DFT results

AcBiRb$_{2}$S$_{4}$ in P2/m, #10 (at 6 GPa) was studied in r²SCAN, where its average volume per atom equals 28 Å³ per atom.
Sc2AgSi2 in P4/mbm was studied in r²SCAN, where its average volume per atom equals 18 Å³ per atom.
SiGe in Fmmm was studied in GGA-PBEsol, where its average volume per atom equals 23 Å³ per atom.
KLiS in P6$_{3}$/mmc, #194 was studied in GGA-PBEsol, where its average volume per atom equals 22 Å³ per atom.
Within LDA, In2Al2SSe3 in Cm is found to have an average volume per atom of 25 Å³ per atom.
In experiments on BaCdO2 (Pnma), the volume is 16.86 Å³/atom (diffraction). Within mBEEF, BaCdO2 in P3121 is found to have an average volume per atom of 20 Å³ per atom.
When BO3Sc (R-3c) is measured, the volume is 9.93 Å³/atom (diffraction). calcite-type BO$_{3}$Sc was studied in PET-MAD-S 1.6 (machine-learned potential), where its average volume per atom equals 10 Å³ per atom.
rock-salt CaSe in Fm-3m (+1% uniaxial strain along [111]) was studied in PET-OMat-S (machine-learned potential), where its average volume per atom equals 27 Å³ per atom.